Computed values

## Hf2NbIn intermetallic in Cmcm, (110) slab
r2SCAN results
remark: on (110), with the saddle 0.74 eV below the gas
dissociative adsorption barrier of gas-phase H2O (r2SCAN): 0.00 eV

## DyCuAl3 intermetallic in I4mm
revTPSS results
remark: 4f moments left out
net spin moment: 0.00 Bohr magnetons per atom

## ordered Sr0.5Ca0.5O2 in C2
HSE06 results
calculated band gap: 5.14 eV

## GeTe2 in I-42d
r2SCAN results
high-frequency dielectric constant ε_∞ (r2SCAN): 10.90

## Fe5Co in Cmmm, (001) surface
r2SCAN results
surface formation energy: 2.63 J/m²

## Ba3VO5 in I4/mcm
r2SCAN+U+rVV10 results
formation enthalpy: -2.95 eV/atom

## LaPd2Sb2 (lanthanum palladium antimonide) in P4/nmm, (103) slab
r2SCAN results
electron work function: 4.13 eV

## PrAlGe2 (praseodymium aluminum germanide) in P-3m1
r2SCAN results
crystal density: 5.78 g cm⁻³
energy relative to competing phases: 20 meV per atom
electronic DOS g(E_F): 0.38 per eV per atom

## TiPt3Cu2 intermetallic in Cmmm
r2SCAN results
mean atomic volume: 14.0 Å³ per atom

## PdZrF6 (palladium zirconium fluoride) in R-3
r2SCAN results
mean atomic volume: 15.4 Å³ per atom

## InWO4 (indium tungsten oxide) in P-3m1
r2SCAN results
net spin moment: 0.00 Bohr magnetons per atom

## MgAl2Ge2 in P-3m1
r2SCAN results
formation enthalpy: -0.13 eV/atom

## La5RhBi2 in Pnma, neutral Rh vacancy
r2SCAN+rVV10 results
total magnetic moment change ΔM upon vacancy formation: 1.86 μ_B

## Ba2SeO5 in I4mm
HSE06 results
mean atomic volume: 17.2 Å³ per atom

## Ti3Sn7O20 (titanium tin oxide) in Cmmm
HSE06 results
calculated direct gap E_g^dir: 3.23 eV

## Pd8Ge3 (palladium germanide) in P-3
r2SCAN results
mean atomic volume: 15.0 Å³ per atom

## Dy5Zn3 intermetallic in I4/mcm
r2SCAN results
formation enthalpy: -0.27 eV/atom

## diholmium triselenide in Fddd
r2SCAN+rVV10 results
crystal density: 6.76 g cm⁻³
energy relative to competing phases: -74 meV per atom

## orthorhombic Cu8SiSe6
HSE06 results
calculated direct gap E_g^dir: 1.33 eV
calculated band gap with SOC: 1.30 eV
crystal density: 6.17 g cm⁻³
energy relative to competing phases: -8 meV per atom
experiment: Cu8SiSe6 (phase matching PDF 00-039-1200, Pmn21): band gap 1.33 eV (film, photoluminescence); Cu8SiSe6 (phase not stated): density 6.27 g/cm³ (theoretical density from X-ray cell)

## Ba2NbN3 (barium niobium nitride) in C2/c
r2SCAN results
crystal density: 5.62 g cm⁻³
energy relative to competing phases: -116 meV per atom
cohesive energy (E_coh): 5.39 eV/atom

## Cu2HgIn2S5 (copper mercury indium sulfide) in Cm
HSE06 results
calculated band gap: 0.78 eV

## Hg2CdSe2S in Cmc21
r2SCAN results
net spin moment: 0.00 Bohr magnetons per atom

## LiNb7O12 (lithium niobium oxide) in P21/c
r2SCAN results
maximum local magnetic moment: 0.14 μ_B
volume magnetization μ_0M: 0.00 T

## orthorhombic calcium zirconium trioxide
HSE06 with spin-orbit coupling where it matters, at 300 K results
HSE06 electron DOS mass: 0.87 m_e

## Ag2CdSiSe3S in Cm, In on Si's site
a hydrogen-like model (on r2SCAN+rVV10's band mass) results
remark: a hydrogen-like estimate
acceptor charge transition level referenced to the VBM: 0.11 eV
deepest defect level measured from the nearest band edge: 0.11 eV

## La3In2 intermetallic in Immm, (013) slab
r2SCAN results
electron work function: 3.02 eV

## Ti3Mo3B4 (titanium molybdenum boride) in Amm2, (010) slab
r2SCAN results
surface formation energy: 3.35 J/m²

## Sc5SiSe5 in C2/m, (010) slab
r2SCAN results
surface formation energy: 0.54 J/m²

## pyrargyrite silver orthothioantimonite in R3c
r2SCAN+rVV10 results
net spin moment: 0.00 Bohr magnetons per atom

## Ti4GaN2 in Cmcm
r2SCAN results
Wulff shape elongation: 1.11
equilibrium crystal shape (ECS) flatness: 1.03
relative area of the most exposed facet family in the Wulff construction: 50 %
Wulff-shape surface energy Σγ_hkl A_hkl/ΣA_hkl: 2.03 J/m²
E_form (5 nm NP): -1.167 eV/atom
Wulff crystal sphericity: 0.90

## La2Mn2O3Se2 in I4/mmm, neutral O monovacancy
r2SCAN results
total magnetic moment change ΔM upon vacancy formation: 0.00 μ_B

## BaPdBi intermetallic in P-6m2, (11-22) slab
r2SCAN results
surface formation energy: 0.57 J/m²